[rev-vdW-DF2] Cr2PtSe2Te4 [P3m1], +1.5% biaxial strain in the (0001) plane: volume = 24.1 Å³ per atom
[BLYP] FeCo₃ intermetallic [No. 65]: density of states within about 0.2 eV of the Fermi level = 1.061 states/eV per atom, mean Fermi velocity = 2.924 10⁵ m/s, spin polarisation near the Fermi level = -71.06 %, largest spin moment on one atom = 2.550 μB
[DFT (PBEsol)] YNi₂B₂C (yttrium nickel borocarbide) [No. 139], at 5 GPa: calculated band gap = 0.00 eV [experimental value: YNi2B2C (I4/mmm) at ambient pressure: band gap 0 eV (a metal, no gap)]
[PBE0] W2MoSi6 [C222], +0.5% biaxial strain in the (001) plane: calculated band gap = 1.00 eV
[GW (G₀W₀@PBE)] magnesium zinc oxide (Mg₃ZnO₄) [No. 221]: calculated smallest direct gap = 5.510 eV
[MACE-MPA-0+D3(BJ) (machine-learned potential)] SnGeSi₂O₈ [No. 47], +2.4% uniaxial strain along [010]: energy relative to the unstrained cell = 7.418 meV/atom, uniaxial stress, positive in tension = 10.06 GPa
[DFT (PBE)] PtNi3Ge4 [Pm]: density of states at the Fermi level = 0.359 states/eV per atom
[DFT (PBE)] AgInSeTe [I212121]: lattice constant a = 6.350 Å, lattice constant b = 6.429 Å, lattice constant c = 12.51 Å, density = 5.581 g/cm³, mean distance to the nearest neighbour = 2.711 Å, shortest distance from Te to its first shell of neighbours = 2.795 Å